First-principles data

According to r2SCAN+rVV10, RbLu₂ScO₅ [P3m1, trigonal] has a volume of 14 Å^3/atom.
According to DFT-r2SCAN, SrHgBi [P-6m2] has a formation energy of -0.5 eV atom⁻¹.
At the r2SCAN+U+rVV10 level, La₂MnGaO₆ [P2₁/c, monoclinic] shows a volume of 12 Å^3/atom.
At the r2SCANh level, Sr5Sn2As6 [Pbam] shows a formation energy of -1.1 eV atom⁻¹.
According to r2SCAN+rVV10, La4BiO4I [C2/m] has a formation energy of -3.1 eV atom⁻¹.
At the DFT-PBE level, gadolinium tetraboride (GdB₄) [P4/mbm, tetragonal] shows a modulus of elasticity in shear of 146 GPa and a tensile modulus of 343 GPa. Experimentally, it has a Young's modulus of 380 GPa.
According to DFT-r2SCAN, K₂Li₃FeO₄ [P2₁/c, monoclinic] has a volume of 12 Å^3/atom.
According to DFT-HSE06, LiCuThSe₃ [Cmcm, orthorhombic] has a calculated energy gap of 2.5 eV.
At the DFT-r2SCAN level, diniobium trioxide (Nb₂O₃) [R-3, rhombohedral] shows a volume of 14 Å^3/atom.
According to DFT-r2SCAN, Ti₅ReMn₂ [I4/mmm, tetragonal] has a largest local moment of 3.14 Bohr magnetons, a magnetization of 0.08 T and an absolute spin polarisation at the Fermi level of 63 %.
At the r2SCAN+U level, Ba2LuMoO6 [Immm] shows a largest local moment of 0.54 Bohr magnetons, a magnetization of 0.00 T and an energy change from FM to the most stable non-FM ordering of -3 meV per magnetic atom.
According to DFT-r2SCAN, pyrargyrite (silver orthothioantimonite) [R3c, rhombohedral] has a formation energy of -0.2 eV atom⁻¹. In the lab, it shows a formation enthalpy of -141 kJ/mol (powder, 298 K, EMF with solid electrolyte).
According to r2SCAN+rVV10, RbRu2O5F [Cm] has a largest altermagnetic band splitting of 0.27 eV, an average AM spin splitting of 0.086 eV and an energy of the lowest non-altermagnetic order relative to the lowest altermagnetic order of 0.0 meV per magnetic atom.
At the DFT-r2SCAN level, BiB3O6 [R3] shows a high-frequency dielectric constant ε∞ (r2SCAN) of 4.62. In the lab, BiB3O6 (monoclinic, C2) shows an electronic permittivity of 2.9 (single crystal, along b, 300 K, polarized IR reflectivity).
At the DFT-r2SCAN level, Pd₂CuGe [Fm-3m, cubic] shows a net magnetic moment μ of 0.0 μ_B/atom.
According to the Bethe-Salpeter equation (on r2SCAN's bands), Cs₂PbF₆ [P-3m1, trigonal] has a BSE-calculated electron–hole binding energy of the lowest-lying spin-singlet exciton of 2.702 eV, an energy of the first bright exciton relative to the lowest singlet exciton of 439 meV, a total oscillator strength of the first bright excitonic transition of 0.60 per nm³, an oscillator strength of the first bright exciton along its strongest polarization direction of 1.8 per nm³ and an exciton singlet–triplet splitting of 719.0 meV.
At the r2SCAN+rVV10 level, Tl₃TmTeSe₅ [Cm, monoclinic] shows a bulk modulus of 33 GPa.
According to DFT-PBE, dicobalt titanate (Co₂TiO₄) [Imma, orthorhombic] has a formation energy of -1.7 eV atom⁻¹. In experiments on Co2TiO4 (Fd-3m), the formation enthalpy is -1447 kJ/mol (298 K).
According to DFT-r2SCAN, LaNi₂Ge₂ [P4/nmm, tetragonal] has a mass density of 7.81 g/cm³, a cohesive energy per atom of 4.90 eV atom⁻¹ and a density of states at the Fermi level of 0.649 per eV per atom.
According to r2SCAN+rVV10, Sr2Cr(BO3)2 [C2/m] has a calculated energy gap of 0.3 eV.
According to DFT-r2SCAN, NH₄FeF₄ [I-4c2, tetragonal] has a largest local moment of 3.96 Bohr magnetons, a magnetization of 0.00 T and an energy change from FM to the most stable non-FM ordering of -131 meV per magnetic atom.
According to HSE06+D3, stannite-type copper zinc silicon selenide has a calculated minimum vertical gap between the valence and conduction bands of 1.76 eV, a mass density of 5.43 g/cm³ and an E_hull (compound itself excluded from the hull) of 7 meV atom⁻¹. Measurements on Cu2ZnSiSe4 (orthorhombic wurtz-stannite, Pmn21) find a density of 5.25 g/cm³ (calculated from X-ray cell). Measurements on Cu2ZnSiSe4 (wurtz-stannite, Pmn21) find a smallest direct gap of 2.35 eV (300 K).
At the r2SCAN+rVV10 level, RbCaBi [Pnma] shows a volume of 39 Å^3/atom.
According to DFT-r2SCAN, MnFe₂Co₃ [Cmmm, orthorhombic] has a mass density of 8.26 g/cm³, an E_hull (compound itself excluded from the hull) of -5 meV atom⁻¹, a cohesive energy per atom of 4.68 eV atom⁻¹ and a density of states at the Fermi level of 0.17 per eV per atom.
According to DFT-r2SCAN, CaLaFe₂O₆ [Pmn2₁, orthorhombic] has a largest local moment of 3.73 Bohr magnetons, a magnetization of 0.40 T, an absolute spin polarisation at the Fermi level of 19 % and an energy change from FM to the most stable non-FM ordering of -49 meV per magnetic atom.
According to PBE0, Cs₂LiAlCl₆ [Fm-3m, cubic] has a calculated minimum vertical gap between the valence and conduction bands of 6.10 eV and a mass density of 3.27 g/cm³.
At the DFT-r2SCAN level, GeB4O7 [P1] shows a net magnetic moment μ of 0.0 μ_B/atom.
At the r2SCAN+U level, NbMoF₆ [P4/mmm, tetragonal] shows a volume of 18 Å^3/atom.
According to DFT-PBE, Nd₂MgO₂Se₂ [P4₂/nmc, tetragonal] has a mass density of 5.57 g/cm³ and an E_hull (compound itself excluded from the hull) of 50 meV atom⁻¹.
According to DFT-PBE, marcasite-type osmium diphosphide [Pnnm, orthorhombic] has a calculated energy gap of 0.8 eV. Experimentally, it has a band gap of 1.2 eV (C18).
According to HSEsol, bismuth selenide iodide (BiSeI) [Pnma, orthorhombic] has a volume of 32 Å^3/atom. Experimentally, it has a volume of 32.34 Å³/atom (293 K, diffraction).
According to DFT-r2SCAN, Rb₄Cu₅O₁₀ [Fmmm, orthorhombic] has a volume of 17 Å^3/atom.